First-principles data

- Cs$_2$Ag$_2$Ni(SCN)$_6$·2H$_2$O (P2$_1$/c): r2SCAN+rVV10 V/N 17.5 Å^3/atom [experiment: volume 18.75 Å³/atom (293 K, diffraction)]
- HfZr$_2$Ni$_2$Rh$_2$As$_4$ (Pm): DFT (r2SCAN) V/N 16.7 Å^3/atom
- Nb$_3$Cu$_4$Si$_4$ (Immm): DFT (r2SCAN) V/N 13.7 Å^3/atom
- CoGaSe$_3$ (Pnma): DFT (r2SCAN) V/N 22.4 Å^3/atom
- Zr$_6$CBr$_{12}$ (R$\bar{3}$): r2SCAN+rVV10 V/N 26.1 Å^3/atom
- Li2BiPuO6 (R-3): DFT (r2SCAN) V/N 12.9 Å^3/atom
- NiCoCr$_4$S$_8$ (F$\bar{4}$3m): DFT (r2SCAN) V/N 17.2 Å^3/atom
- MgHfNiZn (F$\bar{4}$3m): DFT (r2SCAN) V/N 15.7 Å^3/atom
- La$_3$AuGe (P$\bar{1}$): DFT (r2SCAN) V/N 30.1 Å^3/atom
- CsYVBr$_6$ (P312): r2SCAN+U+rVV10 V/N 38.1 Å^3/atom
- K2NiVS4 (Fddd): r2SCAN+rVV10 V/N 23.7 Å^3/atom
- BaPuO$_3$ (Pm$\bar{3}$m): DFT (r2SCAN) V/N 17.0 Å^3/atom [experiment: BaPuO3 (Pnma): volume 16.84 Å³/atom (diffraction)]
- RbLiCoO$_3$ (Cmcm): r2SCAN+U V/N 12.5 Å^3/atom
- LaHfSbO$_6$ (P312): DFT (r2SCAN) V/N 14.4 Å^3/atom
- CaAu$_5$Al$_2$ (Immm): DFT (r2SCAN) V/N 19.6 Å^3/atom
- KCuPO4 (Pbca): r2SCAN+U V/N 14.6 Å^3/atom [experiment: volume 14.68 Å³/atom (diffraction)]
- Gd$_2$GaGe (Amm2): DFT (r2SCAN) V/N 23.8 Å^3/atom
- Ca$_3$SbP (Cm): r2SCAN+rVV10 V/N 31.0 Å^3/atom
- CsHgI (P$\bar{3}$m1): r2SCAN+rVV10 V/N 47.6 Å^3/atom
- Rb$_2$LiGaAs$_2$ (Ibam): r2SCAN+rVV10 V/N 26.5 Å^3/atom
- ScTi$_5$In$_6$ (Immm): DFT (r2SCAN) V/N 19.8 Å^3/atom
- Ti$_2$Ta$_2$In (I4/mmm): DFT (r2SCAN) V/N 18.2 Å^3/atom
- RbCaPu$_2$Cl$_8$ (P2/m): r2SCAN+rVV10 V/N 30.9 Å^3/atom
- CuTeCl$_6$ (C2): r2SCAN+rVV10 V/N 27.0 Å^3/atom
- Y$_2$Ir$_2$In (C2/c): DFT (r2SCAN) V/N 21.7 Å^3/atom
- VOF$_2$ (P1): r2SCAN+U V/N 12.5 Å^3/atom
- SrCa$_2$N$_2$ (P$\bar{3}$m1): DFT (r2SCAN) V/N 18.4 Å^3/atom
- ReP$_4$ (Pbca): DFT (r2SCAN) V/N 15.8 Å^3/atom
- Ag$_2$Sc$_2$TiS$_6$ (P$\bar{3}$1m): DFT (r2SCAN) V/N 19.6 Å^3/atom
- Ba$_6$TeSe$_3$Cl$_2$ (C2/m): r2SCAN+rVV10 V/N 35.6 Å^3/atom
- Ag$_3$CuF$_6$ (P2$_1$/c): DFT (r2SCAN) V/N 13.4 Å^3/atom
- CaFe$_4$As$_{12}$ (Im$\bar{3}$): DFT (r2SCAN) V/N 16.9 Å^3/atom